First-principles data

The Au_Zn defect in rhombohedral ordered Cd₀.₂₅Zn₀.₇₅S₀.₇₅Se₀.₂₅ [R3m, no. 160] (8.33% Au doping) was studied in DFT-r2SCAN, where its calculated largest gap near EF equals 1.558 eV and its calculated highest occupied to lowest unoccupied eigenvalue gap equals 0.000 eV. The (001) surface of alpha-MoSi2 [I4/mmm] (11.7 Å film) was studied in DFT-PBE (remark: doubtful: it includes the strain energy of another functional's geometry), where its surface energy per unit area equals 2.3 J/m². Within HSEsol, the (11-20) surface of Mg3P2 [P-3m1] (10.3 Å film) is found to have an electron affinity of 3.3 eV. Within DFT-PBE, rhombohedral ordered Ge₁.₅Si₁.₅N₄ [R3̄m, no. 166] is found to have a lattice constant a of 5.696 Å and a cell parameter along the c axis of 13.95 Å. the B1 cadmium monosulfide (110) surface (film thickness 13.3 Å) was studied in DFT-HSE06, where its electron affinity equals 4.8 eV. In experiments on CdS (P63mc), the electron affinity is 4.8 eV (single crystal, photoemission). Within DFT-PBE, the Te_S⁰ defect in trigonal ordered Cd₀.₅Hg₀.₅S₀.₅Te₀.₅ [P3m1, no. 156] (periodic cell with 36 atoms) is found to have an average outward displacement of the defect's nearest neighbors of 0.205 Å and a maximum host-atom displacement of 0.312 Å. The V_Se⁰ defect (site 3 of 3) in trigonal ordered Sn₀.₅Ge₀.₅S₀.₅Se₁.₅ [P3m1, no. 156] (24-atom cell, μi = μi(pure element)) was studied in DFT-r2SCAN (remark: doubtful: it includes the strain energy of another functional's geometry), where its energy of formation equals 0.8 eV. Within PET-OMat-S (machine-learned potential), trigonal PdNiAl₃ [P3m1, no. 156] is found to have a stiffness matrix element C44 of 72.90 GPa. The C_N defect (4-fold site) in orthorhombic LiGe₂N₃ [Cmc2₁, no. 36] (1 out of 18) was studied in DFT-r2SCAN, where its net spin magnetization integrated over the cell equals 1 Bohr magnetons and its largest on-site spin moment equals 0.430 Bohr magnetons. The (11-20) surface of LiBC [P63/mmc] (8.2 Å film) was studied in DFT (LDA), where its electron affinity equals 3.7 eV. rhombohedral Ti₈C₅ [R3̄m, no. 166] was studied in vdW-DF2, where its average DOS within approximately ±0.4 eV of the Fermi level equals 0.529 states/eV per atom. Within DFT-r2SCAN, Th3FePt2Pb3 [P-6] is found to have an average DOS within approximately ±0.4 eV of the Fermi level of 0.617 states/eV per atom and an E_mix (ref. ThPtPb and ThFePb, both P6̄2m) of 38.47 meV atom⁻¹. rhombohedral LiMg₂Mn₃O₈ [R3m, no. 160] was studied in DFT-PBEsol, where its average DOS within approximately ±0.4 eV of the Fermi level equals 0.223 states/eV per atom, its spin polarisation in the vicinity of the Fermi level equals -85.76 % and its largest on-site spin moment equals 2.493 Bohr magnetons. Within DFT-PBEsol, the Cs_Ba defect in cubic barium difluoride [Fm3̄m, no. 225] (25% Cs doping) is found to have a net spin magnetization integrated over the cell of 1 Bohr magnetons and a largest on-site spin moment of 0.119 Bohr magnetons. The Zr_Y defect in rhombohedral LaYAl₂O₆ [R32, no. 155] (1 out of 4) was studied in DFT-PBE, where its energy of substitution equals 3.4 eV. A (101̄0)-oriented film of CrFe₂ (~10 Å thick ({211} of the parent cubic lattice), outermost Fe replaced by Ru) was studied in DFT-PBE (remark: doubtful), where its calculated electronic band gap equals 0.0 eV.